Calculated properties

When VCo2 (Immm) is calculated with MACE-MPA-0 (machine-learned potential), the VRH shear modulus G is 75.37 GPa, the aggregate Young's modulus Y (VRH) is 202.6 GPa, the isotropic Poisson ratio (VRH) is 0.344, the polycrystalline P-wave velocity is 6.168 km s⁻¹, the v_t (polycrystal) is 3.010 km s⁻¹ and the Debye temperature Θ_D from the average sound velocity is 449.5 K.
When HfTaSi (Ima2, #46) is calculated with SOGGA, the average DOS within approximately ±0.2 eV of the Fermi level is 0.529 states/eV per atom and the ΔE relative to P4/nmm is -10.28 meV per atom.
In experiments on YInO3 (P63cm), the volume is 13.86 Å³/atom (diffraction). We ran r²SCAN+rVV10 on YInO3 (P63/mmc, #194) and found that its mean atomic volume is 14.0 Å^3/atom.
When ScPt2Zn (I4/mmm) (-1.5% uniaxial strain along [100]) is calculated with LDA, the mean atomic volume is 14.9 Å^3/atom.
When Na2ZnSiS4 (I-4) is calculated with optB88-vdW, the calculated lowest direct band-gap energy E_dir is 3.134 eV.
When SnPbGe2Te6 (P312, #149) (+0.5% equibiaxial strain in (0001)) is calculated with r²SCAN+rVV10, the ε_zz (z normal to the (0001) plane) is -0.174 %.
We ran PBEsol on Y3Pt2Zn (P4/mmm, #123) (same cell size and shape as Y3Co2Zn) and found that its lowest optical phonon frequency at Γ (imaginary shown as negative) is 68.11 cm-1.
When ordered Ge0.3Si0.7 (I-4m2, #119) is calculated with GFN1-xTB (tight binding), the mean atomic volume is 22.6 Å^3/atom.
When Au2SnSb (R-3m, #166) is calculated with LDA, the ΔE_f is -0.11 eV per atom.
We ran r²SCAN+rVV10 on Zr2TiS2Se4 (P3m1) and found that its ρ is 4.786 g/cm³, its average nearest-neighbor distance ⟨d_NN⟩ is 2.591 Å, its a is 3.675 Å, its cell parameter along the c axis is 18.10 Å and its ⟨d⟩ from the Ti site to its 6 NNs is 2.533 Å.
When Cu3Ge (I4/mmm) is calculated with r²SCAN+rVV10, the calculated electronic band gap is 0.00 eV.
Experiment gives ZrAs (P63/mmc) at ambient pressure a resistivity of 393 μΩ cm (powder, 300 K, four-lead). When TiP-type ZrAs (P = 10 GPa) is calculated with r2SCAN, the e-ph resistivity at 300 K (I ∥ ab) is 24.73 μΩ·cm, the c-axis electron-phonon resistivity at 300 K is 38.24 μΩ·cm, the total EPC strength λ is 0.214 and the electronic mean free path ℓ at 300 K is 10.00 nm.